{"compound": "AlSb", "experimental value": "volume 28.86 Å³/atom (diffraction)", "method": "DFT-PBE", "atomic volume [Å^3/atom]": 30}
{"compound": "rhombohedral BiRuFe2O6", "space_group": "R3", "system": "sheared by +5.4% between the [0001] and [1-100] axes", "method": "CHGNet 0.3.0 (machine-learned potential)", "strain energy [meV/atom]": 3.116, "shear stress component [GPa]": 1.494}
{"compound": "orthorhombic Hf2SnSiO8", "space_group": "Imm2", "method": "MACE-MPA-0 (machine-learned potential)", "remark": "without LO-TO splitting", "top zone-centre optical mode [1/cm]": 813}
{"compound": "HfZrNi2Si4", "space_group": "Pm", "system": "-1.5% biaxial strain in the (001) plane", "method": "PET-OMat-S (machine-learned potential)", "atomic volume [Å^3/atom]": 14}
{"compound": "hexagonal W2CSi", "space_group": "P-6m2", "method": "DFT-PBEsol", "K0 [GPa]": 301}
{"compound": "half-Heusler PdMnSb", "experimental value": "ordered moment 3.95 μB (for Mn, XMCD sum rules)", "method": "WC", "electronic DOS in a window of about ±0.2 eV centered on the Fermi energy [states/eV per atom]": 0.290, "⟨vF⟩ [10⁵ m/s]": 7.678, "degree of spin polarisation around EF [%]": 54.79, "maximum site-projected spin moment [μB]": 3.868}
{"compound": "In5GaP6", "space_group": "P31m", "method": "PET-OMAD-S (machine-learned potential)", "remark": "without LO-TO splitting", "top zone-centre optical mode [1/cm]": 342}
{"compound": "tetragonal Bi2Sr2MgCu2O8", "space_group": "I4/mmm", "system": "external pressure of 6 GPa", "method": "PBE+D3(BJ)", "remark": "doubtful", "electronic DOS in a window of about ±0.4 eV centered on the Fermi energy [states/eV per atom]": 0.161}
{"compound": "2H-WTe2", "system": "-1.5% (0001) biaxial strain", "method": "vdW-DF2", "strain energy [meV/atom]": 4.959, "mean in-plane stress σ∥ (positive = tensile) [GPa]": -1.964}
{"compound": "monoclinic LiMnS2", "space_group": "C2/m", "method": "DFT-PBEsol", "remark": "not the ground state", "volumetric mass density [g cm⁻³]": 3.584, "average nearest-neighbor distance ⟨dNN⟩ [Å]": 2.366, "cell parameter a [Å]": 5.899, "cell parameter along the b axis [Å]": 3.396, "lattice constant c [Å]": 5.828, "angle β between the conventional lattice vectors a and c [degrees]": 91.20}
{"compound": "ScHf3Al12", "space_group": "P4mm", "method": "DFT-PBE", "formation energy [eV/atom]": -0.4}
{"compound": "Ga2B3N4P", "space_group": "Imm2", "method": "PET-OMat-S+D3(BJ) (machine-learned potential)", "G_VRH [GPa]": 160.2, "VRH-averaged elastic modulus E [GPa]": 387.6, "Voigt-Reuss-Hill Poisson ratio ν_VRH": 0.210, "estimated Vickers hardness (empirical correlation) [GPa]": 24.18, "speed of sound (longitudinal, polycrystalline) [km/s]": 9.580, "polycrystalline transverse sound velocity [km/s]": 5.803}
{"compound": "AlB2-type TiB2", "method": "DFT-PBEsol", "remark": "without LO-TO splitting", "top zone-centre optical mode [1/cm]": 902}
{"compound": "Cs2YAgF6", "space_group": "Fm-3m", "system": "+3% biaxial strain in the (110) plane", "method": "DFT-PBE", "remark": "doubtful", "directionally averaged hole effective mass (harmonic mean) [mₑ]": 2.393}
{"compound": "TiBr3", "system": "sheet", "method": "DFT (LDA)", "net spin moment [Bohr magnetons per atom]": 0.2}
{"compound": "trigonal WNbRh3Al7", "space_group": "P312", "method": "PET-OMAD-S (machine-learned potential)", "formation energy [eV/atom]": -0.4}
{"compound": "trigonal GaAlSbBi", "space_group": "P3m1", "system": "+0.75% (0001) biaxial strain", "method": "PET-OMat-S (machine-learned potential)", "remark": "without LO-TO splitting", "top zone-centre optical mode [1/cm]": 291}
{"compound": "half-Heusler TiPtSn", "system": "-1.5% (001) biaxial strain", "method": "GW (G0W0 from PBE)", "calculated direct band gap [eV]": 1.874}
{"compound": "tetragonal TiWO5", "space_group": "I4mm", "method": "DFT-PBE", "remark": "doubtful", "electron effective mass m* [mₑ]": 0.39}
{"compound": "monoclinic PtRuGeSi", "space_group": "Pm", "system": "using the PtNiGeSi cell parameters", "method": "DFT-PBEsol", "electronic DOS in a window of about ±0.2 eV centered on the Fermi energy [states/eV per atom]": 0.560}
{"compound": "tetragonal CsKNO8Cl", "space_group": "I-4m2", "method": "DFT (LDA)", "atomic volume [Å^3/atom]": 15}
{"compound": "cubic CuO", "space_group": "F-43m", "method": "DFT-PBE", "K0 [GPa]": 134}
{"compound": "monoclinic HfZrCl8", "space_group": "P2", "method": "PBE+D3(BJ)", "shortest center-to-vertex distance in the Zr coordination polyhedron [Å]": 2.320, "longest Zr–X distance (X = first-shell neighbor) [Å]": 2.675}
{"compound": "trigonal Ga2TeSe", "space_group": "P3m1", "system": "-2.4% (0001) biaxial strain", "method": "PBE+D3(BJ)", "cell parameter a [Å]": 3.843, "lattice constant c [Å]": 32.88, "volumetric mass density [g cm⁻³]": 5.464, "average nearest-neighbor distance ⟨dNN⟩ [Å]": 2.502, "shortest center-to-vertex distance in the Ga coordination polyhedron [Å]": 2.433, "longest Ga–X distance (X = first-shell neighbor) [Å]": 2.620}